Calculated properties

| Crystal | Space group | experimental value | Functional | Remark | E_form [eV per atom] |
|---|---|---|---|---|---|
| chalcopyrite-ordered GaAs0.5Sb0.5 | - | - | DFT (LDA) | - | -0.2 |
| Na2PbGeSe4 | Cm | - | r2SCAN+rVV10+SOC | - | -0.8 |
| FeNiAl2 | P4/mmm | AlFe0.5Ni0.5 (alloy, Pm-3m): formation enthalpy -89 kJ/mol, or -0.4612 eV/atom (high-temperature direct synthesis calorimetry) | RPA@PBEsol | doubtful: it includes the strain energy of another functional's geometry | -0.4 |
| LaRhGa | Amm2 | - | hybrid DFT (HSE06) | doubtful: it includes the strain energy of another functional's geometry | -0.9 |
| MgGa2 | P6/mmm | MgGa2 (phase not stated): formation enthalpy -27.72 kJ/mol (derived from measured fusion and liquid mixing enthalpies, fusion and mixing calorimetry) | RPA@r2SCAN | - | -0.1 |
| KBC | P63/mmc | - | DFT (r2SCAN) | - | 0.1 |
| BaSrCaF6 | Imm2 | - | GAM | doubtful: it includes the strain energy of another functional's geometry | -3.9 |
| Zr6NiIn2 | P-62m | - | DFT (LDA) | doubtful: it includes the strain energy of another functional's geometry | -0.3 |
| niobium digermanide | I4/mmm | NbGe2 (hexagonal, P6222): formation enthalpy -87.1 kJ/mol (298 K, derived from disproportionation temperature and thermodynamic data) | DFT (LDA) | - | -0.4 |
| CaScB4 | P6/mmm | - | hybrid DFT (HSE06) | - | -0.5 |
| RbRaF6 | Pm-3 | - | PET-MAD-S 1.6 (machine-learned potential) | - | -2.5 |
| Y4S3O4 | Amm2 | - | SCAN+rVV10 | - | -3.3 |
| SnZn4SSe4 | R3m | - | DFT-PBEsol | - | -0.6 |
| LiMgPtSb | F-43m | - | DFT (r2SCAN) | - | -0.7 |
| TaPt2SeS4Te | Cm | - | rVV10 | - | -0.5 |
| Cs4Sn3PbSb4 | P3m1 | - | DFT-PBEsol | - | -0.3 |
| SrCaMgAsSb | Cmc21 | - | PET-OMat-S (machine-learned potential) | - | -1.0 |
| TaIr2 | Cmcm | - | DFT-PBEsol | - | -0.5 |
| HfWCu | P4/nmm | - | DFT (r2SCAN) | - | -0.1 |
| Nb2Pd | I4/mcm | - | r2SCAN+D3(BJ)-ATM | - | -0.1 |
| Mg3CdSe4 | R-3m | - | PBEsol+D3(BJ) | doubtful: it includes the strain energy of another functional's geometry | -1.1 |
| silver thioaluminate | R3m | - | DFT-PBEsol | - | -0.7 |
| In3AlN3P | Cm | - | hybrid DFT (HSE06) | - | -0.2 |
| Y4CuZn | P4/mmm | - | DFT (r2SCAN) | - | -0.2 |
| Co3Rh | Pm-3m | - | PET-OMat-S (machine-learned potential) | - | 0.1 |
| YLaNi4Ga2 | P-6m2 | - | hybrid DFT (HSE06) | - | -0.6 |
| NbVPt8 | Cmmm | - | PET-OMat-S (machine-learned potential) | - | -0.3 |
| Cu2HgPbS2Te2 | Fmm2 | - | DFT (r2SCAN) | - | -0.2 |
| BaBiO3 | P-1 | - | hybrid DFT (HSE06) | - | -1.8 |
| Hf2CuPd | Fm-3m | - | PET-OMat-S (machine-learned potential) | - | -0.3 |
| Fe3PbSb2 | P-6m2 | - | DFT-PBEsol | - | 0.2 |
| ordered Mg1.5Hg0.5MnTe3 | P3m1 | - | DFT (r2SCAN) | not the ground state | -0.7 |